Computed values

- Cu<sub>10</sub>BaO<sub>6</sub> (P4<sub>2</sub>2<sub>1</sub>2, #94), temperature: 300: Boltzmann equation in r2SCAN+U mean width of the phonons, as a share of their frequency, at 300 K by the Boltzmann equation in r2SCAN+U 4.59 %, share of the lattice thermal conductivity that is tunnelling between modes at 300 K by the Boltzmann equation in r2SCAN+U 60.07 %
- η′-Sn<sub>5</sub>Cu<sub>6</sub>: DFT (r2SCAN) spin polarisation of the current, negative for the minority spin 0.00 %, lowest plasma frequency of any direction 5.50 eV, highest plasma frequency of any direction 6.12 eV, resistivity times mean free path 13.3 10⁻¹⁶ Ω m², resistivity times mean free path, along the best axis 12.1 10⁻¹⁶ Ω m², resistivity times mean free path, along the worst axis 14.0 10⁻¹⁶ Ω m²
- Nd2NiRh3Ge4 (P-4m2), (001) surface, no spin: DFT (r2SCAN) surface energy 1.27 J/m²
- FeCoLi<sub>2</sub>O<sub>4</sub> (P2/m, #10), wavelength: 193: hybrid DFT (HSE06) refractive index at 193 nm on HSE06's bands 2.10, birefringence at 193 nm on HSE06's bands 0.508
- Mg<sub>6</sub>Li<sub>8</sub>Rb<sub>5</sub>H<sub>8</sub>F<sub>17</sub> (Cmmm, #65): hybrid DFT (HSE06) calculated least direct gap 4.24 eV, calculated band gap with spin-orbit coupling 4.24 eV
- Ba2ZnN2 (I4/mmm), temperature: 600, bands: hse06, carriers: holes, doping: 19: perturbation theory (r2SCAN) electronic permittivity, as AMSET was given it 6.4
- hafnia (C2/m, #12): DFT (r2SCAN) shear modulus 71 GPa, Young's modulus 189 GPa [lab value: HfO2 (P21/c): shear modulus = 109.2 GPa (powder, sonic resonance at room temperature); HfO2 (monoclinic, P21/c): Young's modulus = 246 GPa (ceramic, 298 K)]
- radium oxide (P6<sub>3</sub>/mmc, #194): hybrid DFT (HSE06) calculated least direct gap 3.43 eV
- GeTeO<sub>5</sub> (P-1, #2): DFT (r2SCAN) energy of formation -1.27 eV per atom
- ordered W<sub>0.5</sub>Mo<sub>0.5</sub>C (P-6m2, #187), (10-10) facet: DFT (r2SCAN) surface energy 3.72 J/m²
- gallium borate (P2<sub>1</sub>, #4): DFT (r2SCAN) energy of formation -2.25 eV per atom
- TlGeTe<sub>2</sub> (Pbam, #55), (010) facet: r2SCAN+rVV10 surface energy 0.25 J/m²
- Sn<sub>3</sub>Si<sub>4</sub>As<sub>3</sub>P<sub>4</sub> (P-6, #174): rev-vdW-DF2 energy of formation -0.08 eV per atom
- anhydrous borax (I4<sub>1</sub>cd, #110): DFT (r2SCAN) least principal strain coefficient in a field along the polar axis -9.2 pC/N, largest coupling of a shear thickness vibration 15.8 %, largest transverse coefficient e31,f of a clamped film 0.78 C/m², largest harvesting figure e31,f²/ε 12.0 GPa
- CdCu<sub>2</sub>SiS<sub>4</sub> (Pc, #7), (032) facet: DFT (r2SCAN) (remark: perhaps lowered by a distortion) surface energy 0.41 J/m²
- Sc<sub>4</sub>GeS<sub>3</sub> (P4/mmm, #123), spin-orbit: if heavy: isotropic Eliashberg theory in r2SCAN superconducting temperature by isotropic Eliashberg theory in r2SCAN, with any correction for spin-orbit coupling 2.0 K